Simulation summary

GGA-PBEsol predicts that MgSnF6 [Fm-3m] (remark: without LO-TO splitting) has a highest phonon wavenumber at q = 0 (without LO–TO splitting) of 644 cm⁻¹. r²SCAN gives c-BN (under biaxial strain of +1% in the (111) plane) (remark: without LO-TO splitting) a highest phonon wavenumber at q = 0 (without LO–TO splitting) of 1041 cm⁻¹. Experiment gives unstrained BN (zinc blende, F-43m) a highest zone-centre phonon of 1055 cm⁻¹ (UV Raman). GGA-PBEsol gives CsCoS2 [Immm] (uniaxially strained by -3.6% along [001]) (remark: without LO-TO splitting) a highest phonon wavenumber at q = 0 (without LO–TO splitting) of 419 cm⁻¹. GGA-PBEsol gives MoP2 [Cmc2_1] (remark: without LO-TO splitting) a highest phonon wavenumber at q = 0 (without LO–TO splitting) of 530 cm⁻¹. SevenNet-0 (machine-learned potential) predicts that chalcopyrite ZnGeP2 [I-42d] (under biaxial strain of +0.5% in the (110) plane) (remark: without LO-TO splitting) has a highest phonon wavenumber at q = 0 (without LO–TO splitting) of 306 cm⁻¹. Experimentally, unstrained ZnGeP2 (I-42d) has a highest zone-centre phonon of 399 cm⁻¹ (optical phonon spectroscopy). r2SCAN+D3(BJ) gives Ba2GaO3Cl [P4/nmm] (remark: without LO-TO splitting) a highest phonon wavenumber at q = 0 (without LO–TO splitting) of 609 cm⁻¹. LDA predicts that CaAgSeBr [R-3m] (using the CaAgSeI cell parameters) (remark: without LO-TO splitting) has a highest phonon wavenumber at q = 0 (without LO–TO splitting) of 240 cm⁻¹. r²SCAN gives La3Tl3S3TeSe2 [Cm] (sheared by +5.4% between the [100] and [010] axes) (remark: without LO-TO splitting) a highest phonon wavenumber at q = 0 (without LO–TO splitting) of 225 cm⁻¹. r²SCAN predicts that Al3NP2 [P63mc] (remark: without LO-TO splitting) has a highest phonon wavenumber at q = 0 (without LO–TO splitting) of 752 cm⁻¹. GGA-PBEsol gives MgSbTe2Br [C2/m] (using the MgSbSe2Br cell parameters) (remark: without LO-TO splitting) a highest phonon wavenumber at q = 0 (without LO–TO splitting) of 388 cm⁻¹. GGA-PBEsol predicts that ZrRuFePb [F-43m] (remark: without LO-TO splitting) has a highest phonon wavenumber at q = 0 (without LO–TO splitting) of 208 cm⁻¹. SevenNet-0 (machine-learned potential) predicts that RuPt2 [P-3m1] (remark: without LO-TO splitting) has a highest phonon wavenumber at q = 0 (without LO–TO splitting) of 252 cm⁻¹. GGA-PBEsol gives ScCo3Al2 [P4/mmm] (remark: without LO-TO splitting) a highest phonon wavenumber at q = 0 (without LO–TO splitting) of 392 cm⁻¹. HSE predicts that TiCrMo [Imma] (remark: without LO-TO splitting) has a highest phonon wavenumber at q = 0 (without LO–TO splitting) of 387 cm⁻¹. r2SCAN+D3(BJ) gives 1T-VTe2 (remark: without LO-TO splitting) a highest phonon wavenumber at q = 0 (without LO–TO splitting) of 264 cm⁻¹. GGA-PBEsol predicts that In3Al4Sb7 [R3m] (remark: without LO-TO splitting) has a highest phonon wavenumber at q = 0 (without LO–TO splitting) of 318 cm⁻¹.